IrF3 (R-3c): theory against experiment

Lattice constant c. Calculations give 13.74 Å with PBEsol, 13.7 Å with HSE06 and 13.72 Å with r2SCAN. In the lab it is 13.819 Å (VF3 type), 13.83 Å (VF3 type) and 13.83 Å (diffraction).

Lattice constant a. Calculations give 4.941 Å with r2SCAN, 5.016 Å with HSE06 and 4.939 Å with PBEsol. Measurements give 4.93 Å (VF3 type), 4.94 Å (VF3 type) and 4.93 Å (diffraction).

Volume. Calculations give 11.78 Å³/atom with r2SCAN+rVV10, 12.78 Å³/atom with SevenNet-l3i5 (machine-learned potential), 12.09 Å³/atom with r2SCAN, 12.44 Å³/atom with HSE06, 12.38 Å³/atom with mBEEF, 11.13 Å³/atom with LDA, 12.07 Å³/atom with PET-OMAD-S (machine-learned potential), 12.08 Å³/atom with PET-MAD-S 1.6 (machine-learned potential), 11.75 Å³/atom with vdW-DF-C09, 12.1 Å³/atom with PBEsol and 12.85 Å³/atom with PBE. In the lab it is 12.13 Å³/atom (diffraction).